Simulation summary

We ran SevenNet-l3i5 (machine-learned potential) on Sr2LuNbO6 in P4/mmm and found that its Hill shear modulus is 61.94 GPa, its isotropic Young's modulus in the Voigt–Reuss–Hill (VRH) scheme is 162.3 GPa, its elastic tensor component C11 is 305.3 GPa, its elastic tensor component C12 is 72.21 GPa, its elastic tensor component C13 is 62.08 GPa and its elastic tensor component C33 is 283.6 GPa.

When YSc4In2N7 in Cm, No. 8 is calculated with MACE-MPA-0+D3(BJ) (machine-learned potential), the Hill shear modulus is 121.7 GPa, the isotropic Young's modulus in the Voigt–Reuss–Hill (VRH) scheme is 298.6 GPa, the Voigt-Reuss-Hill Poisson ratio ν_VRH is 0.227, the vL (polycrystal) is 7.667 km/s, the polycrystalline transverse sound velocity is 4.555 km/s and the Debye temperature from elastic constants is 654.8 K.

We ran PET-OMat-S (machine-learned potential) on TaVGe2 in R-3m (remark: not the ground state) and found that its Hill shear modulus is 41.71 GPa, its isotropic Young's modulus in the Voigt–Reuss–Hill (VRH) scheme is 113.8 GPa, its elastic tensor component C11 is 195.7 GPa, its elastic tensor component C12 is 93.71 GPa, its elastic tensor component C13 is 128.7 GPa and its elastic tensor component C33 is 170.5 GPa.

In experiments on Ta0.20W0.80 (alloy, A2 (bcc), Im-3m), the Debye temperature is 354 K (calorimetric, low-temperature limit). In experiments on Ta0.2W0.8 (alloy, Im-3m), the Young's modulus is 321 GPa (polycrystal, powder metallurgy, read from smoothed curve). We ran PET-OMat-S (machine-learned potential) on TaW4 in Fmmm, No. 69 and found that its Hill shear modulus is 115.3 GPa, its isotropic Young's modulus in the Voigt–Reuss–Hill (VRH) scheme is 303.2 GPa, its Voigt-Reuss-Hill Poisson ratio ν_VRH is 0.314, its vL (polycrystal) is 4.808 km/s, its polycrystalline transverse sound velocity is 2.502 km/s and its Debye temperature from elastic constants is 327.3 K.

We ran SevenNet-0 (machine-learned potential) on Fe2Co4InGe in R-3m, No. 166 and found that its Hill shear modulus is 43.26 GPa, its isotropic Young's modulus in the Voigt–Reuss–Hill (VRH) scheme is 121.4 GPa, its elastic tensor component C11 is 261.0 GPa, its elastic tensor component C12 is 171.1 GPa, its elastic tensor component C13 is 172.7 GPa and its elastic tensor component C33 is 335.0 GPa.

When NbCo3 in Pm-3m (on the lattice of NbRu3) is calculated with MACE-MPA-0 (machine-learned potential), the Hill shear modulus is 41.29 GPa, the isotropic Young's modulus in the Voigt–Reuss–Hill (VRH) scheme is 99.62 GPa, the elastic tensor component C11 is 91.52 GPa, the elastic tensor component C12 is 39.09 GPa, the elastic tensor component C44 is 55.98 GPa and the Voigt-Reuss-Hill Poisson ratio ν_VRH is 0.206.

We ran r2SCAN on Cd2STe in R3m, No. 160 and found that its Hill shear modulus is 15.26 GPa, its isotropic Young's modulus in the Voigt–Reuss–Hill (VRH) scheme is 40.95 GPa, its elastic tensor component C11 is 65.82 GPa, its elastic tensor component C12 is 29.25 GPa and its elastic tensor component C13 is 29.61 GPa.

When TiTaAl6 in Cmmm, No. 65 is calculated with EAM (force field), the Hill shear modulus is 21.10 GPa, the isotropic Young's modulus in the Voigt–Reuss–Hill (VRH) scheme is 58.97 GPa, the Voigt-Reuss-Hill Poisson ratio ν_VRH is 0.397, the vL (polycrystal) is 5.062 km/s, the polycrystalline transverse sound velocity is 2.089 km/s and the Debye temperature from elastic constants is 275.0 K.

We ran PET-MAD-S 1.6 (machine-learned potential) on YSc2As3 in P4/mmm, No. 123 and found that its Hill shear modulus is 60.03 GPa, its isotropic Young's modulus in the Voigt–Reuss–Hill (VRH) scheme is 145.7 GPa, its elastic tensor component C11 is 159.7 GPa, its elastic tensor component C12 is 59.25 GPa, its elastic tensor component C13 is 33.77 GPa and its elastic tensor component C33 is 189.5 GPa.

We ran PET-OMat-S (machine-learned potential) on Sn6Ge5Si in Cm and found that its Hill shear modulus is 27.72 GPa, its isotropic Young's modulus in the Voigt–Reuss–Hill (VRH) scheme is 68.89 GPa, its Voigt-Reuss-Hill Poisson ratio ν_VRH is 0.242, its Vickers hardness (empirical model) is 4.186 GPa, its vL (polycrystal) is 3.983 km/s and its polycrystalline transverse sound velocity is 2.322 km/s.

When ZnTlAlO4 in R3m, No. 160 is calculated with SevenNet-l3i5+D3(BJ) (machine-learned potential), the Hill shear modulus is 44.16 GPa, the isotropic Young's modulus in the Voigt–Reuss–Hill (VRH) scheme is 120.7 GPa, the elastic tensor component C11 is 202.9 GPa, the elastic tensor component C12 is 120.7 GPa, the elastic tensor component C13 is 116.9 GPa and the elastic tensor component C33 is 245.0 GPa.

When Zr2TiSe6 in P-3m1, No. 164 is calculated with MACE-MPA-0 (machine-learned potential), the Hill shear modulus is 36.76 GPa, the isotropic Young's modulus in the Voigt–Reuss–Hill (VRH) scheme is 95.74 GPa, the elastic tensor component C11 is 203.4 GPa, the elastic tensor component C12 is 50.55 GPa, the elastic tensor component C13 is 33.01 GPa and the elastic tensor component C33 is 116.9 GPa.

When In2NP in P-4m2, No. 115 is calculated with r2SCAN, the Hill shear modulus is 38.97 GPa, the isotropic Young's modulus in the Voigt–Reuss–Hill (VRH) scheme is 102.9 GPa, the elastic tensor component C11 is 161.6 GPa, the elastic tensor component C12 is 58.68 GPa, the elastic tensor component C13 is 79.01 GPa and the elastic tensor component C33 is 109.2 GPa.

We ran MACE-MPA-0 (machine-learned potential) on InScO3 in R3c, No. 161 and found that its Hill shear modulus is 71.38 GPa, its isotropic Young's modulus in the Voigt–Reuss–Hill (VRH) scheme is 186.7 GPa, its elastic tensor component C11 is 274.4 GPa, its elastic tensor component C12 is 134.2 GPa, its elastic tensor component C13 is 103.9 GPa and its elastic tensor component C33 is 234.2 GPa.

Experiment gives AlN (P63mc) a shear modulus of 127 GPa (ceramic, hot pressed, 1% porosity), a Young's modulus of 345 GPa (298 K), a C11 of 390 GPa (hexagonal, single crystal, extracted by fitting measured SAW data, surface acoustic wave velocities), a C12 of 140 GPa and a C13 of 98.9 GPa (single crystal, 300 K). When wurtzite aluminium nitride in P63mc, No. 186 is calculated with LDA, the Hill shear modulus is 128.2 GPa, the isotropic Young's modulus in the Voigt–Reuss–Hill (VRH) scheme is 317.7 GPa, the elastic tensor component C11 is 393.9 GPa, the elastic tensor component C12 is 133.1 GPa and the elastic tensor component C13 is 102.5 GPa.

When K2TaNbSe6 in P4/mmm, No. 123 is calculated with SevenNet-l3i5 (machine-learned potential), the Hill shear modulus is 17.63 GPa, the isotropic Young's modulus in the Voigt–Reuss–Hill (VRH) scheme is 48.15 GPa, the elastic tensor component C11 is 108.8 GPa, the elastic tensor component C12 is 35.67 GPa, the elastic tensor component C13 is 35.09 GPa and the elastic tensor component C33 is 106.4 GPa.

We ran r²SCAN+rVV10 on SnPtS2Se2 in P3m1, No. 156 and found that its Hill shear modulus is 25.01 GPa, its isotropic Young's modulus in the Voigt–Reuss–Hill (VRH) scheme is 62.43 GPa, its elastic tensor component C11 is 153.2 GPa, its elastic tensor component C12 is 44.59 GPa and its elastic tensor component C13 is 19.48 GPa.

In experiments on CoSi2 (Fm-3m), the Young's modulus is 160 GPa, the C11 is 225 GPa (single crystal, 298 K, ultrasonic), the C12 is 138 GPa (single crystal, 298 K, ultrasonic) and the C44 is 84 GPa (single crystal, 298 K, ultrasonic). When CaF2-type cobalt disilicide is calculated with GFN1-xTB (tight binding), the Hill shear modulus is 42.27 GPa, the isotropic Young's modulus in the Voigt–Reuss–Hill (VRH) scheme is 117.3 GPa, the elastic tensor component C11 is 215.9 GPa, the elastic tensor component C12 is 152.6 GPa and the elastic tensor component C44 is 51.27 GPa.

We ran PET-OMat-S (machine-learned potential) on InGaAlP3 in P3m1 and found that its Hill shear modulus is 40.09 GPa, its isotropic Young's modulus in the Voigt–Reuss–Hill (VRH) scheme is 101.2 GPa, its elastic tensor component C11 is 128.6 GPa, its elastic tensor component C12 is 42.96 GPa, its elastic tensor component C13 is 37.08 GPa and its elastic tensor component C33 is 148.0 GPa.

We ran MACE-MPA-0 (machine-learned potential) on Cd2ZnS3 in P3m1, No. 156 and found that its Hill shear modulus is 18.07 GPa, its isotropic Young's modulus in the Voigt–Reuss–Hill (VRH) scheme is 48.78 GPa, its elastic tensor component C11 is 82.94 GPa, its elastic tensor component C12 is 39.51 GPa, its elastic tensor component C13 is 35.78 GPa and its elastic tensor component C33 is 101.0 GPa.

When MnFeCo6 in Fm-3m, No. 225 is calculated with PET-OMat-S (machine-learned potential), the Hill shear modulus is 76.67 GPa, the isotropic Young's modulus in the Voigt–Reuss–Hill (VRH) scheme is 185.3 GPa, the elastic tensor component C11 is 158.0 GPa, the elastic tensor component C12 is 79.77 GPa, the elastic tensor component C44 is 120.0 GPa and the Voigt-Reuss-Hill Poisson ratio ν_VRH is 0.208.

When Ag2GeWSe6 in R3, No. 146 is calculated with PET-OMat-S (machine-learned potential), the Hill shear modulus is 9.18 GPa, the isotropic Young's modulus in the Voigt–Reuss–Hill (VRH) scheme is 25.72 GPa, the elastic tensor component C11 is 79.66 GPa, the elastic tensor component C12 is 44.28 GPa, the elastic tensor component C13 is 25.11 GPa and the elastic tensor component C33 is 56.89 GPa.

When Al5AsSb4 in R3m, No. 160 is calculated with PET-OMAD-S (machine-learned potential), the Hill shear modulus is 29.56 GPa, the isotropic Young's modulus in the Voigt–Reuss–Hill (VRH) scheme is 74.90 GPa, the elastic tensor component C11 is 97.82 GPa, the elastic tensor component C12 is 32.71 GPa, the elastic tensor component C13 is 28.96 GPa and the elastic tensor component C33 is 104.9 GPa.

When K2Sn2PSb in P3m1, No. 156 is calculated with PET-MAD-S 1.6 (machine-learned potential), the Hill shear modulus is 17.36 GPa, the isotropic Young's modulus in the Voigt–Reuss–Hill (VRH) scheme is 43.04 GPa, the elastic tensor component C11 is 52.93 GPa, the elastic tensor component C12 is 17.47 GPa, the elastic tensor component C13 is 16.66 GPa and the elastic tensor component C33 is 42.22 GPa.

When AlGaP2 in P3m1, No. 156 is calculated with MACE-MPA-0 (machine-learned potential), the Hill shear modulus is 43.67 GPa, the isotropic Young's modulus in the Voigt–Reuss–Hill (VRH) scheme is 112.3 GPa, the elastic tensor component C11 is 147.2 GPa, the elastic tensor component C12 is 64.49 GPa, the elastic tensor component C13 is 44.57 GPa and the elastic tensor component C33 is 186.1 GPa.

When SiSn in P-3m1, No. 164 is calculated with GFN1-xTB (tight binding), the Hill shear modulus is 15.95 GPa, the isotropic Young's modulus in the Voigt–Reuss–Hill (VRH) scheme is 43.71 GPa, the elastic tensor component C11 is 74.36 GPa, the elastic tensor component C12 is 40.25 GPa, the elastic tensor component C13 is 41.96 GPa and the elastic tensor component C33 is 119.1 GPa.

When PTaF8 in Cmmm is calculated with PET-MAD-S 1.6+D3(BJ) (machine-learned potential), the Hill shear modulus is 8.30 GPa and the isotropic Young's modulus in the Voigt–Reuss–Hill (VRH) scheme is 20.90 GPa.

We ran CHGNet 0.3.0 (machine-learned potential) on Na2NiF6 in Fm-3m and found that its Hill shear modulus is 12.99 GPa, its isotropic Young's modulus in the Voigt–Reuss–Hill (VRH) scheme is 34.91 GPa, its elastic tensor component C11 is 53.24 GPa, its elastic tensor component C12 is 29.27 GPa, its elastic tensor component C44 is 13.70 GPa and its Voigt-Reuss-Hill Poisson ratio ν_VRH is 0.344.

When Ti2TaNbAl12 in Pmmm, No. 47 is calculated with SevenNet-l3i5 (machine-learned potential), the Hill shear modulus is 35.51 GPa, the isotropic Young's modulus in the Voigt–Reuss–Hill (VRH) scheme is 97.20 GPa, the Voigt-Reuss-Hill Poisson ratio ν_VRH is 0.369, the vL (polycrystal) is 6.157 km/s, the polycrystalline transverse sound velocity is 2.807 km/s and the Debye temperature from elastic constants is 374.1 K.

As measured, RuAl (Pm-3m) has a shear modulus of 106 GPa (polycrystal, experimental column of Table 8) and a Poisson's ratio of 0.28 (polycrystal, experimental column of Table 8). As measured, RuAl (B2, Pm-3m) has a Young's modulus of 267 GPa. When RuAl in P213 is calculated with PET-MAD-S 1.6 (machine-learned potential), the Hill shear modulus is 82.09 GPa, the isotropic Young's modulus in the Voigt–Reuss–Hill (VRH) scheme is 214.7 GPa, the elastic tensor component C11 is 298.1 GPa, the elastic tensor component C12 is 130.2 GPa, the elastic tensor component C44 is 80.89 GPa and the Voigt-Reuss-Hill Poisson ratio ν_VRH is 0.308.

When Ni3Al4 in C2/m, No. 12 is calculated with MEAM (force field) (remark: doubtful: it relaxed to a cell whose proportions differ from the given one's by over 8%), the Hill shear modulus is 45.74 GPa and the isotropic Young's modulus in the Voigt–Reuss–Hill (VRH) scheme is 121.0 GPa.

We ran PET-OMAD-S (machine-learned potential) on Li2Ag3In3 in Cm, No. 8 and found that its Hill shear modulus is 25.11 GPa, its isotropic Young's modulus in the Voigt–Reuss–Hill (VRH) scheme is 66.42 GPa, its Voigt-Reuss-Hill Poisson ratio ν_VRH is 0.322, its vL (polycrystal) is 3.495 km/s, its polycrystalline transverse sound velocity is 1.789 km/s and its Debye temperature from elastic constants is 227.5 K.